Calculated properties

## Cs2LiFeC6N6 in Fm-3m
MACE-MPA-0 (machine-learned potential) results
cell volume per atom: 18.0 Å³/atom
experiment: volume = 18.46 Å³/atom (diffraction)

## Zn2SSe in Pm
DFT (r2SCAN) results
ΔHf: -0.90 eV per atom

## In2Al2P3Sb in R3m
MACE-MPA-0 (machine-learned potential) results
lowest Γ-point phonon frequency excluding acoustic modes (imaginary reported as negative): 39.01 cm-1

## SnIr2U2 in #127
hybrid DFT (HSE06) results
computed band gap: 0.00 eV

## GeIn2Te4 in #119
DFT (r2SCAN) results
mass density: 6.294 g/cc
mean nearest-neighbour distance: 2.917 angstrom
length of lattice vector a: 6.049 angstrom
c-axis length: 11.72 angstrom
mean In-site bond distance (CN = 6): 2.997 angstrom

## Cu2Pt3Ba in #191
hybrid DFT (HSE06) results
elastic stiffness constant C33: 229.7 GPa
elastic stiffness constant C44: 54.86 GPa
νH: 0.294
longitudinal sound velocity vl (polycrystalline): 4.038 km/s
polycrystalline transverse sound velocity: 2.180 km/s
Debye temperature from elastic wave velocities: 275.7 K

## GaCrB2O6 in #148
WC results
maximum local spin moment: 2.684 μ_B
E_MAE (easy axis > 0): -0.007 meV atom⁻¹
E_MCA/V (easy axis positive): -0.131 MJ/m³
orbital magnetic moment of the most magnetic element: -0.037 μ_B

## Pd2PtCoSi5 in #156
r2SCAN+SOC results
electronic density of states near the Fermi level (within about 0.2 eV): 0.356 states/eV per atom

## Ga2InAg3Se6 in #12
DFT (PBEsol) results
electronic density of states near the Fermi level (within about 0.4 eV): 0.351 states/eV per atom

## PtAl2Ti in #123
RPA@r2SCAN results
remark: doubtful: it includes the strain energy of another functional's geometry
ΔHf: -0.77 eV per atom

## A15 CoV3, (110) in-plane biaxial strain of -1%
HISS results
cell volume per atom: 11.8 Å³/atom

## Ge2Bi2S5 in #156, P3m1-type order, 21% pairs of dissimilar atoms
r2SCAN+rVV10 results
mass density: 5.885 g/cc
mean nearest-neighbour distance: 2.675 angstrom
length of lattice vector a: 3.850 angstrom
c-axis length: 31.80 angstrom

## Zr2FeIn3 in P63/mmc
DFT (PBEsol) results
remark: not the ground state
cell volume per atom: 19.5 Å³/atom

## 1T-NbSe2, uniaxially strained by -2.4% along [1-100]
DFT (LDA) results
electronic density of states near the Fermi level (within about 0.2 eV): 0.580 states/eV per atom
mean Fermi velocity ⟨vF⟩: 4.714 10⁵ m/s

## IrLa4SeS2 in #10, uniaxially strained by +1.2% along [001]
DFT (PBEsol) results
computed band gap: 0.00 eV

## NaCrHfTe4 in Cm, no spin
DFT (r2SCAN) results
computed band gap: 0.00 eV